First-principles data

Ca₂MgO₃ (P3̄m1) by r²SCAN0 → calculated energy gap 6.86 eV
olivine-type CaGeMgO₄ by r2SCAN → enthalpy of formation -2.69 eV atom⁻¹
monazite-type O₄SeSr by HSE06 → calculated smallest direct band-gap energy E_g,dir 6.03 eV
C₃H₈ON₂F (P1) by HSE06+D3 → calculated smallest direct band-gap energy E_g,dir 6.80 eV, ρ_calc 1.48 g cm⁻³, signed distance to the hull of all other phases (positive above) 108 meV/atom
F₈LiSrW (I4̄) by r²SCAN+U → V/N 13.2 Å3/atom
AgBS₂ (I4̄2d) by r2SCAN → magnetization M 0.00 μB per atom
SmNbB4 (Cmmm), (221) surface by r2SCAN → surface energy σ 2.19 J/m^2
MgP₄Si₂Zn (I4̄), (103) slab by r2SCAN (remark: may be polar) → surface energy σ 1.04 J/m^2
YPO4 (P21/c) by Boltzmann equation in r²SCAN → relative coherence contribution to the lattice thermal conductivity at 300 K (BTE, r2SCAN) 11.50 %, anisotropy factor κ_lat(max)/κ_lat(min) at T = 300 K from the BTE with the r2SCAN meta-GGA 1.18, lowest principal lattice thermal conductivity at 300 K from the phonon Boltzmann equation with r2SCAN force constants 3.36 W/m-K, average phonon linewidth-to-frequency ratio at 300 K from the Boltzmann transport equation with r2SCAN 1.77 %, average κ_L (r2SCAN, 300 K) 3.71 W/m-K; vs experiment: YPO4 (I41/amd): thermal conductivity 12.02 W/(m K) (polycrystal, 98% dense, 293 K, from thermal diffusivity and specific heat)
ZrNb4 (C2/m) by r2SCAN → median-to-maximum ratio of the plasma frequencies along the three principal axes 0.97, planar-surface α_s 30 %, daylight transmittance at a film thickness of 200 nm 0.00 %, −Re(ε)/Im(ε) at a wavelength of 555 nm 0.04, reflectance (555 nm) 52 %, reflectivity difference ΔR between polarisations at λ = 555 nm 2 points
BeCdN₄Si₂ (I4̄) by r2SCAN → G 118 GPa, modulus of elasticity 297 GPa
Cd₂SSe₂Zn (Cmc2₁) by Boltzmann equation in r²SCAN+rVV10 → relative coherence contribution to the lattice thermal conductivity at 300 K (BTE, r2SCAN) 2.00 %, anisotropy factor κ_lat(max)/κ_lat(min) at T = 300 K from the BTE with the r2SCAN meta-GGA 1.12, lowest principal lattice thermal conductivity at 300 K from the phonon Boltzmann equation with r2SCAN force constants 4.63 W/m-K, average phonon linewidth-to-frequency ratio at 300 K from the Boltzmann transport equation with r2SCAN 2.12 %, average lattice thermal conductivity at 300 K (r2SCAN+rVV10) 4.94 W/m-K
Nb2O2(S2O5)(SO3)2 (Pc) by r2SCAN → magnetization M 0.00 μB per atom
CaZr(AsO4)2 (I-4m2) by r2SCAN → bulk elastic modulus 148 GPa
Mn2VAl (Fm-3m) by r2SCAN → ρ_calc 5.62 g cm⁻³, signed distance to the hull of all other phases (positive above) -32 meV/atom, crystal binding energy relative to isolated atoms 4.04 eV atom⁻¹, D(E_F) 0.42 per eV per atom
BaAgIn4 (Cmcm) by r2SCAN → superconducting gap variation over the Fermi surface (r2SCAN) 36 %, coherence length ξ of the defect-free superconductor calculated with the r2SCAN functional 656 nm, defect-free London length λ_L with the r2SCAN functional 57 nm, r2SCAN-calculated λ × mean-squared phonon energy 39 meV², α²F-weighted log-average phonon energy from r2SCAN 6.1 meV, depairing current density J_d of the defect-free crystal 4.6 MA/cm²
Ag₂CdS₂Se₂Si (C2) by r2SCAN → static k value 9.7
AlAsSZn (R3m) by HSE06+D3 → enthalpy of formation -0.75 eV atom⁻¹
Hg₄MgSe₅ (I4̄m2) by r²SCAN+rVV10 → G 13 GPa, modulus of elasticity 36 GPa
NaFe2Mo3O12 (P-1) by r²SCAN+U → V/N 14.6 Å3/atom; vs experiment: volume 14.33 Å³/atom (293 K, diffraction)
pyrite-type GeN2 (Pa-3) by HSE06 → calculated energy gap 3.86 eV
1T-IrTe₂ by r²SCAN, from the Fermi surface → r2SCAN mean plasma frequency ω_p 5.06 eV; vs experiment: plasma energy 4.84 eV (roughly, in the basal plane, at 300 K, by optical reflectance, on a single crystal)
GeLi₂O₄Zn (Pc), (011) slab by r2SCAN (remark: may be polar) → surface energy σ 0.97 J/m^2
ferroelectric Al₂BaO₄, (101̄0) slab by r²SCAN+rVV10 → surface energy σ 1.77 J/m^2
O₆Sc₃Y (P2₁/m), (301̄) slab by r2SCAN → surface energy σ 1.20 J/m^2
Ag₂CsTe₃ (P2₁/m) by r²SCAN+rVV10 → V/N 33.7 Å3/atom
CdCu₂S₃SeSn (Cm) by HSE06 with independent particles → ε_∞ (HSE06-IPA) 6.94, linear absorption coefficient at a wavelength of 248 nm from HSE06 hybrid-functional bands 56.49 per μm
Mo3Fe3C (Fd-3m) by r2SCAN → maximum local magnetic moment 2.78 Bohr magnetons, saturation magnetisation μ_0M_s 1.01 T, abs(P(E_F)) 15 %, energy of the lowest non-ferromagnetic order relative to the ferromagnetic state 80 meV per magnetic atom
Zr3Te2 (I4/mmm) by r2SCAN → calculated energy gap 0.00 eV
Ba₂InSbSe₅ (Cmc2₁) by r²SCAN+rVV10 with independent particles and HSE06's gap, where absorption reaches 1 per μm (remark: by direct transitions alone, 0.73 eV above the indirect gap) → E(α = 1 μm⁻¹) 2.21 eV
CEr₂Mo₂Si₂ (C2/m) by r2SCAN (remark: 4f moments left out) → magnetization M 0.00 μB per atom
KLa₂NbO₆ (C2/m), gap: G0W0 by r²SCAN with the gap of G₀W₀@r²SCAN, with independent particles → maximum principal long-wavelength index of refraction 1.94, E_0 (Wemple-DiDomenico model) 10.2 eV